DFT results

Compound & Space group & System & experiment & Functional & Remark & Result \\
\hline
K8Ag2Au2BiSb3 & Cm & - & - & GGA-PBE & - & electron effective mass 0.40 m_e \\
(10-11)-oriented NiAl4 surface & R-3m & slab thickness = 7.3 Å & - & GGA-PBE & - & calculated band gap 0.0 eV \\
InAlO3 & R32 & - & - & DFT-LDA & - & bulk modulus 216 GPa \\
(100)-oriented TiCoSi surface & Pnma & slab thickness = 6.1 Å & - & GGA-PBE & - & surface energy 2.6 J/m2 \\
1T-CrTe2 & P-3m1 & 2D slab, 2 monolayers & - & optB88-vdW & - & work function 5.3 eV \\
(11-20)-oriented YAlO3 surface & R-3c & slab thickness = 5.3 Å & - & GGA-PBE & - & ionization potential 6.2 eV \\
Sc2Sb2S3Te3 & Cm & 2D slab, 1 ML & - & rev-vdW-DF2 & - & calculated smallest direct gap 1.256 eV \\
InAl2SbAs2 & Imm2 & (100) surface, 8.4 Å film & - & r2SCAN meta-GGA & - & calculated smallest direct gap 1.420 eV \\
Hf3W3C5N & P31m & - & - & optB86b-vdW & - & calculated band gap 0.0 eV \\
Cd5ZnP2Bi2 & Cmmm & - & - & PET-OMat-S (machine-learned potential) & - & elastic Debye temperature 113.6 K \\
AcH2 & Fm-3m & (111) surface, 13.5 Å film & - & GGA-PBEsol & - & work function 2.5 eV \\
Ag2Se & Cmcm & (010) surface, 3.9 Å film & bulk Ag2Se (P212121): band gap 0.2 eV (polycrystal) & GGA-PBEsol & - & calculated smallest direct gap 1.997 eV \\
MgCdZn3O5 & R3m & - & - & SevenNet-0 (machine-learned potential) & - & shear modulus (Hill average) 32.36 GPa; Young's modulus (Hill average) 88.83 GPa; elastic constant C11 169.9 GPa; elastic constant C12 87.51 GPa; elastic constant C13 81.57 GPa; elastic constant C33 208.3 GPa \\
WMoO6 & P4/nmm & neutral O vacancy (next to 1 W), 32-atom cell, from the pure elements & - & GGA-PBE & doubtful: it includes the strain energy of another functional's geometry & formation energy 2.2 eV \\
(010)-oriented TaNbAl6 surface & C2/m & slab thickness = 7.7 Å & - & r2SCAN meta-GGA & doubtful: it includes the strain energy of another functional's geometry & surface energy 2.2 J/m2 \\
BiSbTe3 & R3m & - & - & HSE06 hybrid DFT & - & calculated widest gap near the Fermi level 0.551 eV; calculated gap between filled and empty levels 0.551 eV \\
Ca3SnTa4O14 & R-3m & - & - & DFT-LDA & doubtful: it includes the strain energy of another functional's geometry & energy of mixing from Ca2Ta2O7 and Sn2Ta2O7 in the Fd-3m structure -4.654 meV/atom \\
(0001)-oriented Mn3Fe4 surface & R-3m & slab thickness = 5.6 Å & - & optB86b-vdW & doubtful: it includes the strain energy of another functional's geometry & surface energy 2.6 J/m2 \\
HfReS2Te2 & Imm2 & (110) surface, 10.5 Å film & - & WC & - & electron affinity 4.4 eV \\
Cd2Zn2SeTe3 & R3m & As_{Se}, 1 out of 4 & - & GGA-PBE & doubtful & net spin moment of the cell 0.284 μB; largest spin moment on one atom 0.032 μB \\
(001)-oriented PbGe5 surface & C2/m & slab thickness = 9.8 Å & - & RPBE+D3 & - & density of states within about 0.2 eV of the Fermi level 0.335 states/eV per atom \\
Rb3Au3Sb2 & R-3m & - & - & GGA-PBEsol & - & formation energy -0.4 eV/atom \\
Ag2CuNiAu4Sn4 & C2/m & - & - & LAK & doubtful: it includes the strain energy of another functional's geometry & energy of mixing from AgCuAu2Sn2 and AgNiAu2Sn2 in the Cmcm structure 2.977 meV/atom \\
(11-20)-oriented CaCuP surface & P6_3/mmc & slab thickness = 4.0 Å & - & optB88-vdW & - & electron affinity 2.6 eV \\